Simulation summary

Calculations on Y2MnZrS6 in R3 (+1.6% biaxial strain in the (10-10) plane, other dimensions held) with HSE06 yield a total magnetic moment per atom of 0.50 μ_B/atom.

With PBEsol, we obtain for ScTi2Cr3 in P4/mmm, tetragonal (remark: not the ground state) a total magnetic moment per atom of 0.85 μ_B/atom.

Experiment gives FeCo2Sn (Fm-3m) a saturation moment per atom of 1.295 μB (film, 5 K, magnetometry). Calculations on FeCo2Sn in P4/mmm, tetragonal with OFR2 yield a total magnetic moment per atom of 1.36 μ_B/atom.

Calculations on MnPd2Ga in Fm-3m with LDA+SOC yield a total magnetic moment per atom of 1.02 μ_B/atom.